formula	space group	case	method	result	lab value
cubic Sc2Os6C	#225	wavelength: 633, thickness: 10	r2SCAN	lowest plasma energy Ep over electric-field directions 4.65 eV; reflectivity at 633 nm 54 %; −Re(ε)/Im(ε) at a wavelength of 633 nm 0.31; lightness L* 72; a* 11; CIELAB b* -4	-
B2SeS	R3m	-	r2SCAN	magnetic moment per atom 0.0 μ_B/atom	-
orthorhombic LiPt2Cu	#25	-	PBEsol	formation enthalpy -0.4 eV/atom	-
hexagonal GaRhO3	#194	temperature: 300	r2SCAN	lattice thermal conductivity along the most conductive direction at 300 K (BTE, r2SCAN) 81.47 W/mK; average lattice thermal conductivity κL at 300 K without isotope scattering (Boltzmann transport equation, r2SCAN) 66.69 W/mK; Γ_4ph/Γ_total of heat-carrying phonons at 300 K (r2SCAN, BTE) 5 %; MFP below which phonons contribute 50% of κ_lat at 300 K (r²SCAN, BTE) 101.0 nm	-
trigonal SrLaCd2Ge2	#164	-	r2SCAN	min. plasma freq. over all directions 1.42 eV; intraband plasma frequency maximised over crystal directions 2.72 eV; rms Fermi velocity 3.76 10⁵ m/s; electron mean free path–resistivity product λρ_0 34.8 10⁻¹⁶ Ω m²; best-axis resistivity scaling figure of merit ρ0 × λ 27.4 10⁻¹⁶ Ω m²; worst-axis ρλ product 76.4 10⁻¹⁶ Ω m²	-
rhombohedral Li4SrSi2	#166	-	r2SCAN	formation enthalpy -0.2 eV/atom	-
orthorhombic trisodium phosphate	#31	-	HSE06	calculated minimum vertical gap between the valence and conduction bands 5.80 eV	-
cubic Lu3Sc2Ga3O12	#230	-	r2SCAN	total (electronic + ionic) dielectric constant 16	-
monoclinic B2CN2	#8	-	HSE06	calculated band gap Eg 2.1 eV	-
rhombohedral ordered Ba0.5Sr0.5TiO3	#160	-	r2SCAN	electronic dielectric constant 5.38; lowest optical phonon frequency at Γ 102 1/cm; maximum phonon frequency ω_max at Γ (with NAC) 805 1/cm; lowest polar transverse optical phonon frequency ωTO 110 1/cm; birefringence in the static limit 2.99	Ba0.5Sr0.5TiO3 (alloy, Pm-3m): electronic permittivity = 5.72 (298 K, square of refractive index, film deposited at 40% OMR, refractive index squared)
NaB2AsO6	R-3	gap: HSE06, wavelength: 589, thickness: 500	r²SCAN with independent particles and HSE06's gap, at 589 nm	n at 589 nm (for ħω < direct Eg) 1.73; birefringence Δn at 589 nm for a photon energy below the direct gap 0.114	-
triclinic Ge2SiH	#1	-	r²SCAN+rVV10	formation enthalpy 0.0 eV/atom	-
PaRe2	I41/amd	-	r2SCAN	formation enthalpy -0.2 eV/atom	-
tetragonal YSbTe	#129	-	r2SCAN	solar absorptivity of a planar surface 51 %; −Re(ε)/Im(ε) at a wavelength of 633 nm 0.00; reflectivity at 633 nm 37 %; daylight transmittance at a film thickness of 10 nm 50 %	-
LiYF4	I41/a	-	r²SCAN, of the electrons alone	refraction index 1.498; linear birefringence 0.030	refractive index = 1.46 (tetragonal, single crystal, average index)
LiAl2SbSe2	I-4m2	-	r²SCAN+rVV10	magnetic moment per atom 0.0 μ_B/atom	-
hexagonal potassium disilicate	#173	gap: G0W0	the Bethe-Salpeter equation (on r²SCAN's bands)	Eb^BSE (lowest singlet exciton) 1.230 eV; E(first bright exciton) − E(S1) 3 meV; energy difference ΔE between the first non-dark singlet state and the lowest singlet state 3 meV; total oscillator strength f_tot of the first bright exciton 0.93 per nm³; first bright exciton's oscillator strength in its most strongly absorbed polarisation 1.4 per nm³; exciton singlet–triplet splitting 155.8 meV	-
rhombohedral Na2Pb2O3	#161	-	r2SCAN	electron density-of-states effective mass 2.50 m_0; minimum directional electron effective mass 0.59 m_0; effective electron mass mn* in the direction of largest mass 1.30 m_0; energy separation to the next conduction band at the CBM 0.56 eV; hole DOS mass 2.56 m_0; mh* along the lightest direction 1.02 m_0	-
orthorhombic thorium diselenide	#62	-	Boltzmann equation in PBEsol	average lattice thermal conductivity at 300 K from the Boltzmann transport equation (PBEsol) 1.58 W/mK	-
cadmium germanium phosphide chalcopyrite	-	start: r²SCAN	G0W0 from r²SCAN	minimum direct band gap Eg (G0W0 on r2SCAN) 1.65 eV; difference between the direct and fundamental band gaps (G0W0 from r2SCAN) 0.00 eV	band gap = 1.8 eV (chalcopyrite, 298 K)
hexagonal Ac3I	#187	-	r2SCAN	formation enthalpy -0.6 eV/atom	-
ZnInGaO4	R3m	-	r²SCAN+rVV10	calculated band gap Eg 1.7 eV	ZnInGaO4 (R-3m): band gap = 3.27 eV (powder, optical gap)
Sc2TlC	R3m	-	PBEsol	formation enthalpy -0.5 eV/atom	-
rhombohedral K2Al2Sb2O7	#166	-	r2SCAN	ρ 3.50 g/cc; energy relative to the most stable decomposition products 25 meV per atom; E_coh per atom 4.92 eV/atom	-
BeSi2As2	I-4m2	-	r2SCAN	ρ 3.72 g/cc; E_coh per atom 4.00 eV/atom	-
rhombohedral RhBO3	#167	-	r²SCAN, from the elastic constants	polycrystalline longitudinal sound velocity 8.08 km s⁻¹; polycrystalline transverse sound velocity 4.46 km s⁻¹; θD from the elastic constants Cij 696 K	-
CsAsSe2	Cm	-	HSE06	V/N 46 A^3/atom	CsAsSe2 (Pbca): volume = 34.04 Å³/atom (diffraction)
rhombohedral Hg2InNbF6	#166	-	r²SCAN+rVV10	formation enthalpy -2.4 eV/atom	-
hexagonal LiAuC2	#187	-	r²SCAN+D4	magnetic moment per atom 0.0 μ_B/atom	-
rhombohedral Ca2RuRh3	#166	-	r²SCAN+rVV10	ρ 7.73 g/cc; energy relative to the most stable decomposition products 44 meV per atom; E_coh per atom 5.06 eV/atom; electronic density of states at the Fermi level N(EF) 0.66 per eV per atom	-
rhombohedral Li3TlSi	#160	-	r2SCAN	magnetic moment per atom 0.0 μ_B/atom	-
rhombohedral BaCeF6	#148	-	r2SCAN	r2SCAN electronic dielectric constant 2.74	-